crystal & space group & functional & remark & result & experiment \\
\hline
orthorhombic copper(II) chromate (CuCrO$_4$) & Cmcm, orthorhombic & r²SCAN & - & site magnetic moment (max.) 0.67 μ_B; μ$_{0M}$ 0.00 T; lowest energy among non-FM spin configurations, referenced to FM -5 meV per magnetic atom & - \\
tetragonal Rh$_2$USi$_2$ & P4/nmm, tetragonal & r²SCAN & - & site magnetic moment (max.) 2.23 μ_B; μ$_{0M}$ 0.00 T; absolute DOS spin polarization at E$_F$ 0.0 %; lowest energy among non-FM spin configurations, referenced to FM -44 meV per magnetic atom & Rh2USi2 (ThCr2Si2 type, I4/mmm): ordered moment 2 μB (for U) \\
hexagonal FGaT (Fe$_3$GaTe$_2$) & P6$_3$/mmc, hexagonal & r2SCAN+rVV10 & the magnetic order is undecided & site magnetic moment (max.) 2.80 μ_B; μ$_{0M}$ 0.71 T; absolute DOS spin polarization at E$_F$ 16 %; lowest energy among non-FM spin configurations, referenced to FM 1 meV per magnetic atom & ordered moment 1.68 μB (hexagonal layered van der Waals, for Fe, 3 K, vibrating sample magnetometry), saturation moment per atom 0.8403 μB (single crystal, 3 K, vibrating sample magnetometry) \\
tetragonal FeBaKO$_2$ & P4/nmm, tetragonal & r²SCAN & the magnetic order is undecided & site magnetic moment (max.) 2.39 μ_B; μ$_{0M}$ 0.34 T; absolute DOS spin polarization at E$_F$ 100 %; lowest energy among non-FM spin configurations, referenced to FM 0.0 meV per magnetic atom & - \\
tetragonal Al$_3$AgGd & I4mm, tetragonal & r²SCAN & - & site magnetic moment (max.) 7.15 μ_B; μ$_{0M}$ 0.00 T; absolute DOS spin polarization at E$_F$ 0.0 %; lowest energy among non-FM spin configurations, referenced to FM 0.0 meV per magnetic atom & - \\
MnNi4In & F-43m & r²SCAN & - & site magnetic moment (max.) 3.98 μ_B; μ$_{0M}$ 0.87 T; absolute DOS spin polarization at E$_F$ 28 %; lowest energy among non-FM spin configurations, referenced to FM 183.6 meV per magnetic atom & - \\
orthorhombic FeMnS$_2$ & Pmn2$_1$, orthorhombic & r²SCAN & - & site magnetic moment (max.) 4.05 μ_B; μ$_{0M}$ 0.00 T; lowest energy among non-FM spin configurations, referenced to FM -210 meV per magnetic atom & - \\
trigonal Co$_2$KF$_6$ & P312, trigonal & r2SCAN+U & the magnetic order is undecided & site magnetic moment (max.) 3.14 μ_B; μ$_{0M}$ 0.59 T; lowest energy among non-FM spin configurations, referenced to FM 0.0 meV per magnetic atom & - \\